Computed values

TiNiAl (space group P63/mmc)
functional: r²SCAN
volume: 14 Å³/atom

RuRh3B4 (space group P-6m2)
functional: r²SCAN
volume: 10 Å³/atom

cobalt phosphosulfide (CoPS) (space group Pmn21)
functional: r2SCAN+rVV10
volume: 13 Å³/atom

CeLuPaO6 (space group P-3m1)
functional: r2SCAN+U
volume: 13 Å³/atom

pyrargyrite silver thioantimonite (space group R3c)
functional: GGA-PBEsol
volume: 21 Å³/atom
measured: volume 21.91 Å³/atom (diffraction)

SrCrTeO6 (space group C2/c)
functional: r2SCAN+U+rVV10
volume: 13 Å³/atom

half-Heusler ScPdBi
functional: GGA-PBE
volume: 23 Å³/atom

LaRu2B6 (space group Immm)
functional: GGA-PBE
volume: 10 Å³/atom

AgWF8 (space group P4/nmm)
functional: r2SCAN+U
volume: 22 Å³/atom

TaMn (space group R-3m)
functional: r²SCAN
volume: 15 Å³/atom

RbAlSiS4 (space group I-4)
functional: r2SCAN+rVV10
volume: 26 Å³/atom

SrMg2NiAs2 (space group P2/c), NM calculation
functional: r²SCAN
volume: 21 Å³/atom

Tc2CoB2 (space group Immm)
functional: r²SCAN
volume: 10 Å³/atom

magnesium sulfide (MgS) (space group Pm-3n)
functional: r²SCAN
volume: 28 Å³/atom
measured: MgS (Fm-3m): volume 17.61 Å³/atom (diffraction)

Li13Co6RuO20 (space group P1)
functional: r2SCAN+U
volume: 8 Å³/atom

HoCo2B2 (space group I4/mmm)
functional: GGA-PBE
volume: 12 Å³/atom